Simulation summary

Within DFT (PBEsol), VRuMn2 (space group P4/mmm) (remark: not the ground state) is found to have a net magnetic moment of 0.7 μB per atom.
Within DFT (PBEsol), Ni4SnSiO8 (space group F-43m) (spins tetrahedral) is found to have a net magnetic moment of 0.0 μB per atom.
Co2PtNiSi4 (space group Amm2) was studied in r2SCAN meta-GGA, where its net magnetic moment equals 0.1 μB per atom.
cubic SnTiH6 (space group No. 225) was studied in DFT-LDA, where its net magnetic moment equals 0.2 μB per atom.
Within HSE06 hybrid DFT, monoclinic Pt6Mn5Al (space group No. 12) (remark: not the ground state) is found to have a net magnetic moment of 1.9 μB per atom.
When PdNiF6 (LiSbF6 type, R-3) is measured, the saturation moment per atom is 0.177 μB (4.2 K, magnetization vs 1/H). Within r2SCAN meta-GGA, rhombohedral PdNiF6 (space group No. 148) (↑↓↑↓ spin order) is found to have a net magnetic moment of 0.0 μB per atom.
In the lab, Cr0.25Pt0.75 (Pm-3m) shows a saturation moment per atom of 0.63 μB (spontaneous magnetization). CrPt3 (space group I4/mmm) (spins ferromagnetic) was studied in MVS, where its net magnetic moment equals 0.8 μB per atom.
VAu6Ni (space group P4/mmm) was studied in DFT (PBEsol), where its net magnetic moment equals 0.0 μB per atom.
Within r2SCAN meta-GGA, NiAs-type chromium(II) sulfide (using the NbS cell parameters) is found to have a net magnetic moment of 1.9 μB per atom.
tetragonal TbMnSb2 (space group No. 129) ((001) biaxial strain, ε = +2.4%) was studied in HISS, where its net magnetic moment equals 1.6 μB per atom.
Within TM, orthorhombic CrFeIr2 (space group No. 47) (remark: doubtful) is found to have a net magnetic moment of 0.5 μB per atom.
Within rev-vdW-DF2, monoclinic VPtS2Se2 (space group No. 6) is found to have a net magnetic moment of 0.2 μB per atom.
USn (space group P4/mmm) was studied in DFT-LDA, where its net magnetic moment equals 1.0 μB per atom.
tetragonal Ni2SSe (space group No. 115) (using the Pt2SSe cell parameters) was studied in LAK (remark: doubtful), where its net magnetic moment equals 0.4 μB per atom.
Experiment gives MnCo2Si (Fm-3m) a saturation moment per atom of 1.2 μB (L2_1). Heusler MnCo2Si was studied in DFT-LDA, where its net magnetic moment equals 1.2 μB per atom.
orthorhombic Ir3Fe (space group No. 63) ((001) biaxial strain, ε = +1%) was studied in r2SCAN meta-GGA, where its net magnetic moment equals 0.0 μB per atom.
tetragonal CrCu2ZnN (space group No. 123) ((001) biaxial strain, ε = -4.5%) was studied in PBEsol+SOC, where its net magnetic moment equals 0.2 μB per atom.
Within r2SCAN meta-GGA, hexagonal CaMnPH (space group No. 186) (remark: not the ground state; doubtful: it relaxed to a cell whose proportions differ from the given one's by over 8%) is found to have a net magnetic moment of 1.2 μB per atom.
cubic Pd2MnGa (space group No. 225) (using the Co2MnGa cell parameters) was studied in DFT (PBEsol), where its net magnetic moment equals 0.9 μB per atom.
Within PBE+U, triclinic Sr2HfVO6 (space group No. 2) is found to have a net magnetic moment of 0.0 μB per atom.
monoclinic MnFe5CoGe (space group No. 10) ((100) biaxial strain, ε = +1%) was studied in r2SCAN meta-GGA, where its net magnetic moment equals 2.2 μB per atom.
Within DFT (PBEsol), CsMnBr3 (space group P63/mmc) (-2% biaxial strain in the (0001) plane) (remark: not the ground state) is found to have a net magnetic moment of 1.0 μB per atom.
In experiments on Fe0.333Co0.333Ni0.333 (alloy, Fm-3m), the saturation moment per atom is 1.702 μB (5 K, SQUID magnetometry). Within DFT (PBEsol), orthorhombic FeCoNi (space group No. 62) is found to have a net magnetic moment of 1.5 μB per atom.
Within BEEF-vdW, tetragonal CeBiTe (space group No. 129) is found to have a net magnetic moment of 0.3 μB per atom.